Computed values

When rhombohedral zinc hexafluorostannate (ZnSnF6) [R-3] is calculated with DFT-PBEsol, the average volume per atom is 13.7 Å^3/atom. In the lab, it shows a volume of 13.55 Å³/atom (diffraction).
When Sn4Cd2SeTe5 [P3m1] is calculated with DFT-PBEsol, the mean density of states in a window of roughly ±0.4 eV centred on E_F is 0.213 states/eV per atom, the Hill shear modulus is 20.55 GPa, the E_Hill is 54.38 GPa, the second-order elastic constant C11 is 79.97 GPa, the second-order elastic constant C12 is 34.54 GPa and the second-order elastic constant C13 is 41.76 GPa.
We ran MACE-MPA-0 (machine-learned potential) on cubic Mg2ScAu [F-43m] and found that its formation enthalpy is -0.41 eV atom⁻¹.
When orthorhombic silicon dichloride (SiCl2) [Pnma] is calculated with rev-vdW-DF2, the average volume per atom is 27.1 Å^3/atom. In the lab, SiCl2 (C2/c) shows a volume of 30.35 Å³/atom (293 K, diffraction).